Task: estimate the PBE result for NbTiO₄ (Cmmm).
Answer: DOS within ~0.2 eV of EF 0.598 states/eV per atom

Q: What does optB88-vdW give for Pb2TiHfO6 (Pmm2)?
A: The V/N is 13.7 Å3/atom.

Task: estimate the MACE-MPA-0 (machine-learned potential) result for NbMnGe (P-62m).
Answer: enthalpy of formation -0.37 eV/atom

Task: estimate the MACE-MPA-0 (machine-learned potential) result for AlRe₃ (R-3m) (remark: without LO-TO splitting).
Answer: highest Γ-point phonon frequency 242 1/cm

Task: estimate the rSCAN result for Hf₂CuZnSi₄ (P-4m2).
Answer: calculated band gap 0.00 eV

Task: estimate the HSE06 result for Sr₂HfZrO₆ (Fm-3m).
Answer: calculated Eg^dir 5.091 eV

Q: What does HSE06@PBE give for Pb₃GeO₄ (Cm)?
A: The calculated Eg^dir is 2.546 eV.

Task: estimate the PBEsol+D3 result for aluminum trichloride (C2/m) ((001)-plane biaxial strain: +2%).
Answer: V/N 22.0 Å3/atom
In experiments on unstrained AlCl3 (C2/m), the volume is 22.09 Å³/atom (diffraction).

Q: What does PBEsol give for PtNi₃Al₄ (R3) (at 1.5 GPa)?
A: The DOS within ~0.2 eV of EF is 0.252 states/eV per atom.

Task: estimate the AM05 result for AgPbAs (P4₂/mmc) (at 1.5 GPa).
Answer: DOS within ~0.2 eV of EF 0.261 states/eV per atom

Q: What does PBE0@PBE give for Sn₅ZnSSe₅ (Pm)?
A: The calculated Eg^dir is 2.206 eV.

Task: estimate the r2SCAN result for Lu₄Mn₃O₁₀ (I4/mmm).
Answer: max. atomic spin moment ms 3.940 μ_B

Task: estimate the PBEsol result for Ta₄Si₃Ge (Pmmm).
Answer: ρ_calc 11.67 g/cc, mean nearest-neighbour (NN) spacing 2.580 angstrom, unit-cell edge length a 3.545 angstrom, b-axis lattice constant 4.677 angstrom, lattice parameter c 7.559 angstrom and mean bond length between the Ta site and its 12 nearest neighbours 2.844 angstrom

Task: estimate the rev-vdW-DF2 result for Hf₃Nb₃C₄ (P3m1).
Answer: DOS within ~0.2 eV of EF 0.614 states/eV per atom

Task: estimate the r2SCAN result for LaHfNO2 (I212121).
Answer: unit-cell edge length a 5.844 angstrom, b-axis lattice constant 5.848 angstrom, lattice parameter c 8.074 angstrom, ρ_calc 8.747 g/cc, mean nearest-neighbour (NN) spacing 2.169 angstrom and shortest O–neighbor distance in the first coordination shell 2.107 angstrom

Q: What does PBEsol give for PbTiO2Te (P4mm)?
A: The lowest Γ-point phonon frequency excluding acoustic modes (imaginary reported as negative) is 70.39 1/cm.

Q: What does PBEsol give for CuMnSeTe (Cm)?
A: The DOS within ~0.4 eV of EF is 0.378 states/eV per atom and the max. atomic spin moment ms is 3.668 μ_B.

Q: What does PBE+D3(BJ) give for GeSiP₂ (P3m1)?
A: The lowest Γ-point phonon frequency excluding acoustic modes (imaginary reported as negative) is 78.53 1/cm.

Q: What does revTPSS give for Ta₂NbW₂C₅ (C2/m)?
A: The DOS within ~0.2 eV of EF is 0.406 states/eV per atom.

Q: What does PBE give for Li₂TaNbO₆ (R3) ((0001)-plane biaxial strain: +2.25%)?
A: The energy difference ΔE with respect to the unstrained lattice is 6.468 meV per atom and the direction-averaged in-plane stress σip (positive for tension) is 4.411 GPa.

Q: What does PBE give for h-ScN (P63/mmc) (started as wurtzite) (remark: without LO-TO splitting)?
A: The highest Γ-point phonon frequency is 496 1/cm.
Experimentally, ScN (Fm-3m) has a highest zone-centre phonon of 340.7 cm⁻¹ (film, spectroscopic ellipsometry).

Task: estimate the r2SCAN result for Ni2MgSn (Fm-3m).
Answer: DOS within ~0.2 eV of EF 0.474 states/eV per atom and ⟨vF⟩ 6.767 10⁵ m/s

Task: estimate the PBEsol result for Mg₄SnZnO₆ (P2/m) (at 6 GPa).
Answer: electron effective mass m* 0.50 m₀

Q: What does PBE give for RbLaSn₂S₆ (P4/mmm) (using the RbLaTi₂S₆ cell parameters)?
A: The calculated band gap is 0.00 eV.

Task: estimate the PET-OMAD-S (machine-learned potential) result for 2H-indium monoarsenide.
Answer: bulk elastic modulus 52 GPa
In the lab, InAs (F-43m) shows a bulk modulus of 58 GPa (300 K).

Task: estimate the PBEsol result for NaCl-type SmO (at 12 GPa).
Answer: net spin moment 2.90 μ_B/atom

Task: estimate the HSE06@PBE result for HfZrGe2O8 (P2).
Answer: calculated Eg^dir 4.874 eV

Task: estimate the PBEsol result for NaTl-type LiGa.
Answer: enthalpy of formation -0.33 eV/atom
In the lab, LiGa (Fd-3m) shows a formation enthalpy of -69 kJ/mol, or -0.36 eV per atom (by direct reaction calorimetry).

Task: estimate the PBEsol result for Sn₆C₅ (C2/m) (+2.25% shear deformation between [010] and [001]).
Answer: mean nearest-neighbour (NN) spacing 2.343 angstrom, shortest C–neighbor distance in the first coordination shell 2.320 angstrom and distance from C to its farthest first-shell neighbor 2.463 angstrom

Q: What does LDA give for zinc tungsten oxide (C2/c) (remark: doubtful: it includes the strain energy of another functional's geometry)?
A: The relative energy E_rel (reference: P2/c structure) is 66.84 meV per atom.

Q: What does r²SCAN+rVV10 give for TaMoSe₃Te (P3m1) (-1.5% uniaxial deformation along [1-100])?
A: The DOS within ~0.2 eV of EF is 0.550 states/eV per atom.

Q: What does PBE+D3(BJ) give for CsCu2Br3 (Cmcm) (+0.5% uniaxial strain along [010])?
A: The direction-averaged hole mass mh (harmonic mean) is 1.960 m₀.